[PET-OMat-S (machine-learned potential)] NbMoSi2C4 in P3m1, P3m1 order with 10% unlike pairs: volume = 12.0 Å³ per atom
[DFT-PBEsol] Sn2InAg3 in #191: volume = 23.0 Å³ per atom
[DFT-r2SCAN] calcium manganite in #221 (remark: not the ground state): volume = 10.4 Å³ per atom
[rSCAN] SnPdAg in #216: volume = 20.6 Å³ per atom
[AM05] Mg4In3Ga in P4/mmm: volume = 21.8 Å³ per atom
[DFT-PBEsol] ilmenite-type lithium niobate: volume = 11.0 Å³ per atom [experiment: volume = 11.26 Å³/atom (diffraction)]
[revTPSS] CuPd2Pt3 in #164: volume = 14.3 Å³ per atom
[DFT-PBEsol] Al6CuZnLa6Si4 in #189: volume = 21.5 Å³ per atom
[DFT-HSE06] Hf2Te in #12: volume = 24.1 Å³ per atom
[DFT-r2SCAN] V3CuO8 in #12, -1% biaxial strain in the (010) plane: volume = 11.9 Å³ per atom
[DFT (LDA)] C6H2Ga2Cl2O4 in P-1: volume = 12.4 Å³ per atom
[DFT-HSE06] Cd4Hg2S3Se3 in #156, -0.8% biaxial strain in the (0001) plane: volume = 27.2 Å³ per atom